{"compound": "orthorhombic In3CuSb3", "space_group": "Fmm2", "method": "DFT (PBEsol)", "V/N [Å^3/atom]": 23.6}
{"compound": "triclinic C6H23N3NiO7Te", "space_group": "P-1", "method": "HSE06 hybrid DFT", "computed bandgap [eV]": 3.09}
{"compound": "rhombohedral ZrLa2SrO6", "space_group": "R-3", "method": "SevenNet-l3i5 (machine-learned potential)", "remark": "without LO-TO splitting", "highest Γ-point phonon frequency [cm⁻¹]": 619}
{"compound": "monoclinic OsZr2Si2", "space_group": "C2/m", "method": "DFT-LDA", "D(E) averaged from about 0.2 eV below to about 0.2 eV above EF [states/eV per atom]": 0.454}
{"compound": "HfCr2TiN2", "space_group": "Pm", "system": "+0.75% shear strain between [100] and [010]", "method": "DFT (PBEsol)", "net magnetic moment μ [μB/atom]": 0.16}
{"compound": "In2SeS", "space_group": "P-6m2", "method": "PET-OMAD-S+D3(BJ) (machine-learned potential)", "V/N [Å^3/atom]": 26.1}
{"compound": "orthorhombic Ru3ZrN4", "space_group": "Cmmm", "system": "12 GPa", "method": "rev-vdW-DF2", "D(E) averaged from about 0.2 eV below to about 0.2 eV above EF [states/eV per atom]": 0.900}
{"compound": "tetragonal Mo5TaTi2", "space_group": "P4_2/mmc", "method": "MACE-MPA-0 (machine-learned potential)", "polycrystalline shear wave velocity [km s⁻¹]": 2.493, "θD^el [K]": 331.2}
{"compound": "cubic Ga4PBi3", "space_group": "P-43m", "method": "DFT-LDA", "E_f [eV per atom]": -0.02}
{"compound": "PtSn4", "space_group": "Ccce", "system": "+0.5% uniaxial strain along [100]", "method": "r2SCAN meta-GGA", "V/N [Å^3/atom]": 24.0, "experimental value": "unstrained PtSn4 (Ccce): volume 23.39 Å³/atom (diffraction)"}
{"compound": "monoclinic Cr2Cu2Ca2TeS5", "space_group": "Pm", "method": "HSEsol", "net magnetic moment μ [μB/atom]": 0.50}
{"compound": "rhombohedral ordered In0.375Ga0.625As", "space_group": "R3m", "system": "ordered R3m structure with 12% unlike-atom pairs", "method": "PET-OMAD-S (machine-learned potential)", "V/N [Å^3/atom]": 24.8}